Within r2SCAN, VTiGe$_{2}$ (Pmm2, no. 25) is found to have a DOS within ~0.2 eV of E$_{F}$ of 0.607 states/eV per atom and a mean Fermi velocity ⟨v$_{F}$⟩ of 4.392 10⁵ m/s.

Within PBE+D3(BJ), ReWSe$_{4}$ (P2$_{1}$/m, no. 11) (at 4 GPa) is found to have a cell length a of 5.837 angstrom, a b lattice parameter of 3.242 angstrom, a unit-cell edge length c of 12.10 angstrom, a ρ$_{calc}$ of 10.02 g cm⁻³, a mean nearest-neighbour (NN) spacing of 2.510 angstrom and a minimum distance from W to its nearest neighbors of 2.508 angstrom.

Within HSE06@PBE, ZnCd$_{2}$S$_{3}$ (C2, no. 5) is found to have a computed E$_{g}$ (direct) of 2.367 eV.

manganese silicon nitride (MnSiN$_{2}$) (Pna2$_{1}$, no. 33) (+3.6% biaxial strain in the (001) plane) was studied in PBEsol, where its cell length a equals 5.347 angstrom, its b lattice parameter equals 6.561 angstrom, its unit-cell edge length c equals 4.941 angstrom, its ρ$_{calc}$ equals 4.255 g cm⁻³, its mean nearest-neighbour (NN) spacing equals 1.839 angstrom and its minimum distance from Mn to its nearest neighbors equals 2.076 angstrom. Measurements on MnSiN2 (Pna21) find a = 5.271, b = 6.521, c = 5.071 Å (diffraction, on the paper's own axes). Measurements on unstrained MnSiN2 (β-NaFeO2 type, Pna21) find a density of 4.22 g/cm³ (directly measured, not X-ray).

MoSi$_{3}$C$_{4}$ (P3m1, no. 156) was studied in PET-OMat-S (machine-learned potential), where its Voigt–Reuss–Hill shear modulus equals 109.4 GPa, its Young's modulus (Voigt–Reuss–Hill average) equals 279.3 GPa, its second-order elastic constant C$_{11}$ equals 378.4 GPa, its second-order elastic constant C$_{12}$ equals 126.5 GPa, its second-order elastic constant C$_{13}$ equals 102.2 GPa and its second-order elastic constant C$_{33}$ equals 455.6 GPa.

cubic hafnium oxide (Fm$\bar{3}$m, no. 225) was studied in PBEsol, where its m$_{e}$* equals 0.81 m0.

Within PBEsol, NaBiO3 (R3c) (on the lattice of NaNbO3) is found to have a Voigt–Reuss–Hill shear modulus of 57.30 GPa, a Young's modulus (Voigt–Reuss–Hill average) of 153.3 GPa, a second-order elastic constant C$_{11}$ of 248.3 GPa, a second-order elastic constant C$_{12}$ of 124.5 GPa and a second-order elastic constant C$_{13}$ of 123.4 GPa.

Within SCAN, TaAg$_{2}$KS$_{4}$ (I$\bar{4}$2m, no. 121) is found to have a computed E$_{gap}$ of 1.5 eV.

ordered In$_{0.5}$Al$_{0.5}$P (P$\bar{4}$m2, no. 115) (-1% uniaxial strain along [001]) was studied in r2SCAN+rVV10, where its cell volume per atom equals 23 A^3/atom.

Within HSEsol, β-tin nitride is found to have a computed E$_{gap}$ of 1.3 eV. When Sn3N4 (γ, spinel, Fd-3m) is measured, the band gap is 1.55 eV.

InGaNBi (P3m1) (+2.25% shear strain between [11-20] and [1-100]) was studied in rev-vdW-DF2, where its computed E$_{gap}$ equals 0.0 eV.

MoHfS$_{4}$ (P$\bar{6}$m2, no. 187) was studied in LDA, where its second-order elastic constant C$_{44}$ equals 11.36 GPa.

Ni2Cu3 (C2/m) (-1.5% biaxial strain in the (001) plane) was studied in r2SCAN, where its E$_{strain}$ equals 4.487 meV/atom and its mean biaxial stress (tension positive) equals -4.199 GPa.

Within PBE, ordered Mg$_{0.375}$Zn$_{0.625}$S$_{0.125}$Se$_{0.875}$ (Pm, no. 6) (+3% biaxial strain in the (010) plane, other dimensions held) is found to have a m$_{e}$* of 0.13 m0.

ZrSi2O6 (C222) (+3% shear strain between [001] and [100]) was studied in rigid-ion Morse (force field), where its E$_{strain}$ equals 0.380 meV/atom and its shear component of the stress tensor equals 0.261 GPa.

Within PBE+U, NiMnLi$_{2}$O$_{4}$ (Imma, no. 74) is found to have a cell length a of 5.801 angstrom, a b lattice parameter of 5.908 angstrom and a unit-cell edge length c of 8.303 angstrom.